Computed values

Within PBE+D3(BJ), CdI2-type HfS2 (under uniaxial strain of -1% in the [1-100] direction) (remark: doubtful) is found to have a mean electron mass of 0.52 electron masses.
Within SevenNet-0 (machine-learned potential), SnSi4Ge5 (Cm, no. 8) is found to have a lowest optical phonon at the zone centre (negative if imaginary) of 61.20 cm⁻¹.
Ba2SrZr3O9 (P4/mmm, no. 123) was studied in vdW-DF-cx (remark: doubtful: it includes the strain energy of another functional's geometry), where its energy of formation equals -3.61 eV per atom.
Within GGA-PBE, FeAlNSb (P3m1, no. 156) is found to have a volume of 16.0 Å³ per atom.
TeO3 (R-3c, no. 167) ((0001) biaxial strain, ε = -4.5%) was studied in GGA-PBEsol, where its strain normal to the (0001) plane equals 2.963 %.
In3Al3N2Sb4 (P3m1, no. 156) was studied in LDA (remark: doubtful: it includes the strain energy of another functional's geometry), where its energy of formation equals -0.05 eV per atom.
Within GGA-PBEsol, CdSb2 (P21/m, no. 11) is found to have a volume of 27.4 Å³ per atom.
VTiSi2 (Cmmm, no. 65) (under uniaxial strain of +3% in the [001] direction) was studied in MS2, where its volume equals 13.8 Å³ per atom.
Within revPBE, GeSi2 (P-3m1, no. 164) is found to have a volume of 22.2 Å³ per atom.
YSe (Fm-3m) (on the lattice of YS) was studied in GGA-PBEsol, where its bulk modulus equals 147 GPa. Experimentally, YSe (Fm-3m) has a bulk modulus of 82 GPa (powder, high-pressure energy-dispersive XRD).
Within GGA-PBE, cubic ScPb2TaO6 is found to have an energy of formation of -2.34 eV per atom.
Tl4V2O7 (P-3m1, no. 164) was studied in HSEsol, where its calculated smallest direct gap equals 3.441 eV.
Within GGA-PBEsol, BaSrZr2O6 (Amm2, no. 38) ((001) biaxial strain, ε = +4.5%) (remark: doubtful) is found to have a hole mass (harmonic mean over directions) of 1.270 m_e.
BaCaRu2O6 (P4/mmm) (on the lattice of BaSrRu2O6) was studied in GGA-PBE (remark: doubtful), where its net moment equals 0.38 μB per atom.
CuPt-ordered InGaAs2 (R3m, no. 160) (under uniaxial strain of +1% in the [0001] direction) was studied in GGA-PBEsol, where its volume equals 25.7 Å³ per atom.
K3TaO8 (I-42m, no. 121) ((001) biaxial strain, ε = +1.6%) was studied in PBE0@PBE, where its calculated band gap equals 6.31 eV.
Within HSE06@PBE, Sn3SiO8 (P2/m, no. 10) (at 10 GPa) is found to have a calculated band gap of 3.82 eV.
InScN2 (P3m1) was studied in PET-OMAD-S (machine-learned potential) (remark: without LO-TO splitting), where its top optical phonon equals 574 cm⁻¹.
wurtzite BN (at 8 GPa) was studied in B3LYP, where its calculated smallest direct gap equals 10.51 eV. When BN (hexagonal (h-BN), P63/mmc) is measured, the smallest direct gap is 6.45 eV (film, doped, 300 K, photocurrent excitation spectroscopy).
RuCo4Ni2 (Cm, no. 8) ((010) biaxial strain, ε = -1.6%) was studied in GGA-PBEsol, where its lattice constant a equals 10.64 Å, its lattice constant b equals 2.511 Å, its lattice constant c equals 5.993 Å, its density equals 10.15 g/cm³, its mean distance to the nearest neighbour equals 2.400 Å and its shortest distance from Ru to its first shell of neighbours equals 2.445 Å.
TiSiO4 (Cmmm) (-3% biaxial strain in the (001) plane) was studied in LDA, where its lowest optical phonon at the zone centre (negative if imaginary) equals 119.0 cm⁻¹.
YNbO4 (Imm2) was studied in SevenNet-0 (machine-learned potential) (remark: without LO-TO splitting), where its top optical phonon equals 849 cm⁻¹. In experiments on YNbO4 (M fergusonite (monoclinic), C2/c), the highest zone-centre phonon is 832 cm⁻¹ (Raman-active modes only, Raman spectroscopy).
B1 ZrN (+2% equibiaxial strain in (001), other strain components zero) was studied in GGA-PBEsol, where its lowest optical phonon at the zone centre (negative if imaginary) equals 445.1 cm⁻¹.
Within PBE+U, TiGeO4 (Cmmm, no. 65) (remark: without LO-TO splitting) is found to have a top optical phonon of 773 cm⁻¹.